{"formula": "Na4SiGeO6", "sg": "Cm", "case": "at 6 GPa", "xc": "DFT-PBE", "mean atomic volume [Å^3/atom]": 13}
{"formula": "NaAsSeTe", "sg": "R3m", "xc": "DFT-PBEsol", "mean atomic volume [Å^3/atom]": 25}
{"formula": "trigonal Hg6S5Se", "sg": "P3m1", "xc": "PET-MAD-S 1.6 (machine-learned potential)", "mean atomic volume [Å^3/atom]": 27}
{"formula": "monoclinic In3AlP4", "sg": "Cm", "case": "-0.8% uniaxial strain along [001]", "xc": "CHGNet 0.3.0 (machine-learned potential)", "mean atomic volume [Å^3/atom]": 24}
{"formula": "willemite-II silicon nitride", "case": "at 4 GPa", "measured": "Si3N4 (P63/m) at ambient pressure: volume = 10.40 Å³/atom (295 K, diffraction)", "xc": "WC", "mean atomic volume [Å^3/atom]": 10}
{"formula": "anatase titanium dioxide", "sg": "I4_1/amd", "case": "+1.6% biaxial strain in the (100) plane", "measured": "unstrained TiO2 (I41/amd): volume = 11.36 Å³/atom (diffraction)", "xc": "DFT-PBE", "mean atomic volume [Å^3/atom]": 12}
{"formula": "rhombohedral Mn3SnN", "sg": "R-3m", "case": "+1.5% biaxial strain in the (0001) plane", "xc": "DFT-PBE", "mean atomic volume [Å^3/atom]": 13}
{"formula": "monoclinic Cu6SnMoS8", "sg": "Pm", "case": "-1% biaxial strain in the (001) plane", "xc": "PET-MAD-S 1.6 (machine-learned potential)", "mean atomic volume [Å^3/atom]": 19}
{"formula": "CaCu5-type YCu5", "measured": "volume = 14.76 Å³/atom (diffraction)", "xc": "DFT-r2SCAN", "mean atomic volume [Å^3/atom]": 15}
{"formula": "hexagonal LiCaPb", "sg": "P-6m2", "measured": "volume = 25.73 Å³/atom (293 K, diffraction)", "xc": "DFT-PBEsol", "mean atomic volume [Å^3/atom]": 25}
{"formula": "B1 zirconium nitride", "case": "+1% biaxial strain in the (001) plane", "measured": "unstrained ZrN (Fm-3m): volume = 11.99 Å³/atom (diffraction)", "xc": "DFT-PBEsol", "mean atomic volume [Å^3/atom]": 12}
{"formula": "trigonal RhCu2", "sg": "P-3m1", "xc": "DFT-r2SCAN", "mean atomic volume [Å^3/atom]": 12}